- molybdenum diphosphide in Cmc21: MACE-MPA-0 (machine-learned potential) volume 14.3 Å^3/atom
- HfWN2 in P-6: LAK DOS within ~0.4 eV of EF 0.106 states/eV per atom
- BaYAs in I4/mmm, (100) surface, 8.9 Å film: PBE nearest-neighbor distance averaged over all atoms 3.089 angstrom, extent of the slab's atomic coordinates along the surface normal 11.65 angstrom, closest atom–atom distance 2.779 angstrom
- Ga2AlAs3 in I-4m2, Ge substituting for Al, 1 in 5: PET-MAD-S 1.6 (machine-learned potential) energy of substitution 1.33 eV
- low quartz (silica), (0001)-oriented surface, slab thickness = 5.5 Å: PBEsol calculated direct band gap 3.493 eV; vs experiment: bulk SiO2 (P42/mnm): optical gap = 8.75 eV (single crystal, 290 K, optical absorption threshold)
- Cd2HgZn2Te5 in Cm: PW91 electron effective mass 0.04 m₀
- orthorhombic Ti3Sn(001), slab thickness = 4.7 Å: PBE DOS within ~0.2 eV of EF 1.995 states/eV per atom
- Ag2AlGaTe4 in I-4: r2SCAN electron effective mass 0.12 m₀
- CuPt-ordered InGaSb2(11-20), slab thickness = 11.4 Å: PBE+D3 conduction band minimum below the vacuum level 4.07 eV
- Bi4S3Te3 in C2/m, 2D slab, 2 ML: HSE06 conduction band minimum below the vacuum level 4.89 eV
- In3PAs2(11-20) in P3m1, slab thickness = 6.4 Å: HSEsol calculated direct band gap 1.354 eV; vs experiment: bulk In3PAs2 (alloy, F-43m): band gap = 0.7 eV (0 K, transmission edge and photoluminescence)
- In3Al2P5(11-20) in R3m, slab thickness = 8.2 Å: AM05 (remark: doubtful: it includes the strain energy of another functional's geometry) surface energy 0.69 J/m2
- hexagonal close-packed zirconium(0001), slab thickness = 10.3 Å: PBE calculated band gap Eg 0.00 eV; vs experiment: bulk Zr (hexagonal, P63/mmc): band gap = 0 eV (a metal, no gap)
- fergusonite yttrium niobate, neutral missing yttrium atom (V_{Y}), calculated in a cell of 24 atoms: r2SCAN M_tot per cell 3 μ_B, maximum local spin moment 0.577 μ_B
- Ga2Al3As3Sb2 in P1, neutral aluminum on the antimony site (Al_{Sb}) (next to 3 Al and 1 Ga), calculated in a cell of 30 atoms: r2SCAN0 (remark: doubtful: the step to a band edge, which was taken from another method's bands, may not hold here) calculated HOMO-LUMO energy gap ΔEHL 0.000 eV
- AlGa3Sb4 in P-43m, neutral lithium at an interstitial site (Li_{i}), 32-atom supercell, referenced to the pure elements: PET-OMAD-S (machine-learned potential) E_form -0.68 eV